DFT results

[r2SCAN] wolframite-type iron(III) niobate: max. atomic moment = 3.83 μB, saturation magnetization = 0.00 T, E(lowest non-FM order) − E(FM) = -63 meV per magnetic atom
[r2SCAN] Ni2VS4 (C2/m, monoclinic): max. atomic moment = 1.32 μB, saturation magnetization = 0.00 T, magnitude of the spin polarisation P at the Fermi energy = 0.0 %
[r2SCAN+rVV10] SrGdAgS3 (C2/m, monoclinic): max. atomic moment = 6.96 μB, saturation magnetization = 0.00 T, E(lowest non-FM order) − E(FM) = -2 meV per magnetic atom
[PBE] V2O2BrCl (R3, rhombohedral): max. atomic moment = 1.47 μB, saturation magnetization = 0.41 T, E(lowest non-FM order) − E(FM) = 58 meV per magnetic atom
[r2SCAN+U] Mn2GeRuO6 (R3) (remark: the magnetic order is undecided): max. atomic moment = 4.11 μB, saturation magnetization = 0.90 T, magnitude of the spin polarisation P at the Fermi energy = 100 %, E(lowest non-FM order) − E(FM) = 4 meV per magnetic atom
[r2SCAN] CrNiP2 (P21/m): max. atomic moment = 0.86 μB, saturation magnetization = 0.00 T, magnitude of the spin polarisation P at the Fermi energy = 0.0 %
[r2SCAN+rVV10] Cu3MnSe4 (P-43m, cubic): max. atomic moment = 3.14 μB, saturation magnetization = 0.14 T, magnitude of the spin polarisation P at the Fermi energy = 98 %, E(lowest non-FM order) − E(FM) = 17.1 meV per magnetic atom
[PBE] Sc2Mn (I4/mcm, tetragonal): max. atomic moment = 2.31 μB, saturation magnetization = 0.29 T, magnitude of the spin polarisation P at the Fermi energy = 18 %, E(lowest non-FM order) − E(FM) = 22 meV per magnetic atom
[r2SCAN] tetragonal perovskite SrTcO3: max. atomic moment = 1.49 μB, saturation magnetization = 0.00 T, E(lowest non-FM order) − E(FM) = -369 meV per magnetic atom [observed: SrTcO3 (perovskite, Pnma): ordered moment 1.9 μB (powder, for Tc, earlier experiment)]
[r2SCAN] Fe2CoPd (R-3m, rhombohedral): max. atomic moment = 3.22 μB, saturation magnetization = 1.92 T, magnitude of the spin polarisation P at the Fermi energy = 70 %, E(lowest non-FM order) − E(FM) = 37 meV per magnetic atom
[r2SCAN] NaMnCr3S6 (C2): max. atomic moment = 4.38 μB, saturation magnetization = 0.83 T
[r2SCAN+U+rVV10] RbNiWCl6 (Pmc21, orthorhombic): max. atomic moment = 1.81 μB, saturation magnetization = 0.00 T, E(lowest non-FM order) − E(FM) = -179.6 meV per magnetic atom
[r2SCAN] EuIr2Ga2 (I4/mmm, tetragonal): max. atomic moment = 6.78 μB, saturation magnetization = 0.89 T, magnitude of the spin polarisation P at the Fermi energy = 69 %, E(lowest non-FM order) − E(FM) = 32 meV per magnetic atom
[PBE] chromium borate (C2/c, monoclinic): max. atomic moment = 2.23 μB, saturation magnetization = 0.00 T, E(lowest non-FM order) − E(FM) = -193 meV per magnetic atom
[r2SCAN+U] Co2(PO4)F (P-1, triclinic): max. atomic moment = 2.58 μB, saturation magnetization = 0.00 T, E(lowest non-FM order) − E(FM) = -5 meV per magnetic atom
[r2SCAN] LaAlMo2O6 (C2/m, monoclinic): max. atomic moment = 1.01 μB, saturation magnetization = 0.00 T, E(lowest non-FM order) − E(FM) = -234 meV per magnetic atom
[HSE06] double perovskite strontium copper tellurate: max. atomic moment = 0.77 μB, saturation magnetization = 0.00 T, E(lowest non-FM order) − E(FM) = -5 meV per magnetic atom [observed: ordered moment 0.69 μB (for Cu, at 1.5 K, by neutron diffraction)]
[r2SCAN] CuNi2(HPO4)2(OH)2 (P21/c, monoclinic): max. atomic moment = 1.68 μB, E(lowest non-FM order) − E(FM) = -13 meV per magnetic atom
[r2SCAN+U] Sr2CuFeO5 (P4/mmm, tetragonal): max. atomic moment = 3.69 μB, saturation magnetization = 0.00 T, E(lowest non-FM order) − E(FM) = -148.5 meV per magnetic atom
[r2SCAN+U] K2CoO3 (C2/m, monoclinic): max. atomic moment = 2.83 μB, saturation magnetization = 0.00 T, E(lowest non-FM order) − E(FM) = -92 meV per magnetic atom
[r2SCAN+rVV10] Cu3W2Cl9 (P1, triclinic): max. atomic moment = 1.22 μB, saturation magnetization = 0.00 T, E(lowest non-FM order) − E(FM) = -113 meV per magnetic atom
[r2SCAN+rVV10] Cs2CuFe(CN)6 (Fm-3m): max. atomic moment = 0.75 μB, saturation magnetization = 0.04 T, magnitude of the spin polarisation P at the Fermi energy = 100 %, E(lowest non-FM order) − E(FM) = 2 meV per magnetic atom
[r2SCAN] Hf2MnNi (Fm-3m, cubic): max. atomic moment = 0.65 μB, saturation magnetization = 0.18 T, magnitude of the spin polarisation P at the Fermi energy = 23 %, E(lowest non-FM order) − E(FM) = 1 meV per magnetic atom
[r2SCAN] Ti2Sn (P63/mmc, hexagonal): max. atomic moment = 0.89 μB, saturation magnetization = 0.00 T, magnitude of the spin polarisation P at the Fermi energy = 0.0 %